Calculated properties

When orthorhombic TaMoGe2Si2 (Amm2, no. 38) is calculated with PBEsol, the speed of sound (longitudinal, polycrystalline) is 6.543 km s⁻¹, the transverse elastic wave velocity in the polycrystal is 4.080 km s⁻¹ and the Debye temperature (elastic) is 547.6 K.

When LiRhO2 (Fd-3m) is calculated with PBEsol, the formation energy is -1.31 eV per atom.

When orthorhombic InB4N5 (Imm2, no. 44) is calculated with PBEsol (remark: without LO-TO splitting), the maximum zone-center phonon frequency (no LO-TO splitting) is 1114 1/cm.

When KRbAl2Te4 (P2/m) is calculated with HISS+SOC, the calculated band gap Eg is 2.69 eV.

In the lab, GeHfO4 (I41/a) shows a bulk modulus of 242 GPa. When GeHfO4 (P21/c) is calculated with PET-OMAD-S+D3(BJ) (machine-learned potential), the incompressibility is 227 GPa.

When orthorhombic V5Ru (Cmmm, no. 65) (under biaxial strain of +0.75% in the (100) plane) is calculated with r²SCAN, the distance from vanadium to the furthest atom in its first coordination sphere is 3.032 Å and the strain perpendicular to the (100) plane is -0.958 %.

We ran optB88-vdW on monoclinic CrIr3 (P2/m, no. 10) (remark: not the ground state) and found that its electronic DOS in a window of about ±0.4 eV centered on the Fermi energy is 1.037 states/eV per atom and its largest local spin magnetic moment μ_spin is 1.269 μB.

Experiment gives GaTe (C2/m) a volume of 29.94 Å³/atom (diffraction). We ran r²SCAN+D3(BJ)-ATM on hexagonal gallium monotelluride and found that its mean atomic volume is 30.6 Å3/atom.

When rhombohedral NaGaO2 (sodium metagallate) (R-3m, no. 166) (under biaxial strain of +1% in the (0001) plane) is calculated with r²SCAN (remark: without LO-TO splitting), the maximum zone-center phonon frequency (no LO-TO splitting) is 570 1/cm.

When hexagonal SiSn (P6_3mc, no. 186) (under biaxial strain of -1.5% in the (0001) plane) is calculated with LDA, the mean atomic volume is 25.2 Å3/atom.

When Fe5Al3 (Im-3m) is calculated with r²SCAN+rVV10, the electronic DOS in a window of about ±0.2 eV centered on the Fermi energy is 0.782 states/eV per atom, the spin polarization near the Fermi level is -52.05 % and the largest local spin magnetic moment μ_spin is 2.754 μB.

We ran HSE06 on orthorhombic ScAgSiSn (Pmmm, no. 47) and found that its mean atomic volume is 19.2 Å3/atom.

When monoclinic KRbI2O6 (Pm, no. 6) is calculated with r²SCAN (remark: doubtful: the cell and its end members may not have kept one structure), the enthalpy of mixing ΔH_mix from the Pmn21 end members RbIO3 and KIO3 is 0.904 meV atom⁻¹.

When cubic TaMnCoAl (F-43m, no. 216) (at p = 4.5 GPa) is calculated with PBEsol (remark: doubtful: the gap is so narrow that the bands may be crossed or inverted), the calculated Eg (direct) is 0.127 eV.

We ran LDA on orthorhombic B3P2N (Cmcm, no. 63) and found that its modulus of rigidity (Hill average) is 60.29 GPa, its Hill-averaged Young's modulus is 148.5 GPa, its largest normal-mode wavenumber at the simulation cell's Brillouin-zone center is 1244 1/cm and its Voigt-Reuss-Hill Poisson ratio ν_VRH is 0.232.

When W2Co3Al (Cmmm) (-3.6% biaxial strain in the (001) plane, other dimensions held) is calculated with r²SCAN, the electronic DOS in a window of about ±0.2 eV centered on the Fermi energy is 0.687 states/eV per atom, the strain energy Es is 67.31 meV atom⁻¹ and the avg. in-plane stress (+ = tension) is -26.27 GPa.

When CaRhAg (Imma) is calculated with rev-vdW-DF2, the electronic DOS in a window of about ±0.2 eV centered on the Fermi energy is 0.740 states/eV per atom.

We ran r²SCAN on Ni2Cl5F3 (Cm) (on the lattice of Pd2Cl5F3) and found that its magnetic moment per atom is 0.20 μ_B/atom.

We ran PBEsol on monoclinic LaMoO4 (C2/c, no. 15) and found that its mean atomic volume is 13.3 Å3/atom.

As measured, unstrained SiC (β, sphalerite, F-43m) has a band gap of 2.3 eV (298 K). We ran HSE06 on 3C-carborundum (sheared by +0.75% between the [110] and [001] axes) and found that its calculated band gap Eg is 2.21 eV.

When tetragonal BaLa2Au (P4mm, no. 99) is calculated with PBEsol, the mean atomic volume is 33.6 Å3/atom.

We ran r²SCAN+rVV10 on trigonal HfTiS4 (P-3m1, no. 164) and found that its mean atomic volume is 20.9 Å3/atom.

We ran mTASK on rhombohedral CsTlZrBr6 (R3, no. 146) and found that its calculated band gap Eg is 3.95 eV.

We ran LDA on half-Heusler TiPtGe (F-43m) (+2% uniaxial strain along [001], other dimensions held) and found that its strain energy Es is 4.753 meV atom⁻¹ and its σ_uniaxial (tensile > 0) is 4.443 GPa.